Simulation summary

When HgIn2Te4 (I-4) is measured, the volume is 33.81 Å³/atom (diffraction). defect chalcopyrite HgIn$_2$Te$_4$ (I$\bar{4}$) was studied in MS2, where its average volume per atom equals 35.2 Å^3/atom.
MoSi2-type OsAl$_2$ was studied in r2SCAN+D4, where its average volume per atom equals 13.7 Å^3/atom.